DFT results

CoGeNS2 (P63/mmc) by r2SCAN+rVV10 → magnetic moment per atom 0.00 μ_B/atom
ordered Ta0.125Nb0.875Mn2Sn (I4mm) by r2SCAN meta-GGA → enthalpy of formation -0.09 eV/atom
YMgAsS (P3m1) by HSE06 hybrid DFT → theoretical bandgap energy 1.97 eV
LiMn2O4 (P-4m2), double counting: following, bands: pbesol, kelvin: 600 by PBEsol+DMFT at 600 K, paramagnetic → paramagnetic DFT+DMFT gap 1.6 eV, maximum persistent local magnetic moment along one axis in the paramagnetic state (DMFT) 3.89 μB, largest single-axis instantaneous local moment from dynamical mean-field theory 3.97 μB; vs experiment: LiMn2O4 (Fd-3m): band gap = 1.2 eV
Lu2Co3Ru (P63/mmc) by r2SCAN meta-GGA → enthalpy of formation -0.26 eV/atom
Li3Be2(PO4)F4 (I-4), no spin by r2SCAN meta-GGA → theoretical bandgap energy 7.41 eV
BeWN2(0001) slab (P63mc) by r2SCAN meta-GGA (remark: may be polar) → specific surface energy 2.68 J m-2
Mo3C2H (P63/mmc) by GGA-PBEsol → compression modulus 333 GPa
Th4FeCoC4H2 (Pmmm) by r2SCAN meta-GGA → theoretical density 10.11 g/cm3, energy relative to competing phases 79 meV/atom, crystal binding energy relative to isolated atoms 6.08 eV/atom, Fermi-level density of states 0.27 per eV per atom
Ce2Co3P2N2 (I4/mmm) by r2SCAN+rVV10 → average volume per atom 13.9 Å^3/atom
Cu2NiCl6 (C2/m) by r2SCAN+U → theoretical minimum vertical gap between the valence and conduction bands 0.98 eV
ordered In0.5GaAl0.5O3 (Pna21) by r2SCAN meta-GGA → average volume per atom 10.7 Å^3/atom